Computed values

1. Y₂FeC₄ in Ibam: r2SCAN cell volume per atom 13 Å^3/atom
2. lithium nickel oxide (LiNiO₂) in C2/m: r2SCAN+rVV10 ΔH_f -1.6 eV/atom; vs experiment: LiNiO2 (R-3m): formation enthalpy -593.2 kJ/mol (powder, 298 K, high-temperature oxide melt drop solution calorimetry)
3. KNaMnS₆ in R3: r2SCAN max. atomic moment 2.79 Bohr magnetons, saturation magnetization 0.00 T, min(E_non-FM) − E_FM -61 meV per magnetic atom
4. CsAgTe₂ in I4/mmm: r2SCAN cell volume per atom 36 Å^3/atom
5. europium(II) carbonate (EuCO₃) in P2₁/m: r2SCAN+rVV10 ΔH_f -2.4 eV/atom
6. ZrBe₂ in Imma: r2SCAN cell volume per atom 14 Å^3/atom
7. Cr2O3 in R-3c: r2SCAN+U max. atomic moment 2.40 Bohr magnetons, saturation magnetization 0.00 T, min(E_non-FM) − E_FM -46.1 meV per magnetic atom; vs experiment: ordered moment 2.76 μB (corundum, for Cr, extrapolated to 0 K)
8. Li4Mo3O8 in Cm: r2SCAN density ρ 5.13 g/cm^3, cohesive energy 5.26 eV/atom
9. Fe₂MnGa in I4/mmm: r2SCAN density ρ 7.69 g/cm^3, energy relative to competing phases 81 meV per atom, cohesive energy 3.90 eV/atom, total DOS at the Fermi energy 0.84 per eV per atom
10. Ca₂RuO₃I in Cmcm: r2SCAN+rVV10 max. atomic moment 0.58 Bohr magnetons, saturation magnetization 0.00 T, min(E_non-FM) − E_FM -46 meV per magnetic atom
11. α-lithium amide: PBE shear modulus μ 14.9 GPa, Young's modulus (Y) 37 GPa
12. cobalt antimony sulfide (CoSbS) in P2₁3: r2SCAN+rVV10 cell volume per atom 16 Å^3/atom; vs experiment: CoSbS (Pmn21): volume 17.15 Å³/atom (diffraction)
13. NbMnBe in Imma: r2SCAN cell volume per atom 13 Å^3/atom
14. Y₆NiI₁₀ in P1̄: r2SCAN+rVV10 density ρ 5.02 g/cm^3, energy relative to competing phases -8 meV per atom, cohesive energy 4.08 eV/atom
15. ZrSe₂S in P2₁/m: r2SCAN ΔH_f -1.3 eV/atom
16. Zr₄Os₃Cl₂ in P4̄m2: PBE ΔH_f -0.9 eV/atom
17. RbK5O3 in P3m1: HSE06 computed minimum direct band gap 3.33 eV
18. inverse spinel nickel ferrite in Imma: PBE+U ΔH_f -1.6 eV/atom; vs experiment: NiFe2O4 (alloy, Fd-3m): formation enthalpy -1071 kJ/mol (298.15 K, assessed experimental thermochemistry)
19. PtGeI6 in R-3: rev-vdW-DF2 ΔH_f -0.1 eV/atom
20. Hg₃Te₂Br₂ in R32: optB86b-vdW magnetic moment 0.0 Bohr magnetons per atom
21. Nb₃Sn₂ in R3̄m: r2SCAN ΔH_f -0.1 eV/atom
22. Rb2HgTe2 in Ibam: r2SCAN+rVV10 energy released on O₂ uptake 3.90 eV per molecule, O₂ mass uptake (step 1) 5.1 %
23. Co₉In₂Ga₈ in I4/mmm: r2SCAN cell volume per atom 13 Å^3/atom
24. Li₃NdBi₂ in P3̄m1: r2SCAN density ρ 6.80 g/cm^3, energy relative to competing phases -20 meV per atom, total DOS at the Fermi energy 0.02 per eV per atom
25. B2 ZrZn: PBE ΔH_f -0.3 eV/atom
26. Sr3Ni2O6 in R-3c: HSE06 ΔH_f -2.1 eV/atom
27. thallium magnesium chloride (TlMgCl₃) in Pnma: r2SCAN density ρ 4.52 g/cm^3, cohesive energy 3.32 eV/atom
28. TiAgZn in P6₃/mmc: r2SCAN magnetic moment 0.0 Bohr magnetons per atom
29. lead fluoride (PbF₂) in P4₂/mnm: PBE density ρ 6.38 g/cm^3, energy relative to competing phases 48 meV per atom, cohesive energy 4.08 eV/atom; vs experiment: PbF2 (phase not stated): density 8.37 g/cm³ (given as specific gravity), cohesive energy 3.51 eV per atom (heats of formation)
30. Li₂CoZrO₄ in I4̄m2: r2SCAN computed bandgap 1.3 eV
31. LiMg₃S₂Br₃ in P3m1: r2SCAN+rVV10, harmonic lowest optical phonon frequency ω_opt(Γ) in r2SCAN (< 0 if imaginary) 26 cm⁻¹, highest zone-centre mode frequency from r²SCAN, neglecting LO–TO splitting 437 cm⁻¹, r2SCAN frequency of the softest cell-doubling mode (imaginary shown as negative) 12 cm⁻¹, largest imaginary phonon frequency (r2SCAN, given as negative, 0 if none) 0 cm⁻¹, maximum phonon frequency (r2SCAN) 478 cm⁻¹, mode-averaged phonon frequency ω_avg from the r2SCAN meta-GGA 197 cm⁻¹
32. gamma-Na₂Ti₃Cl₈: r2SCAN density ρ 2.76 g/cm^3, cohesive energy 3.90 eV/atom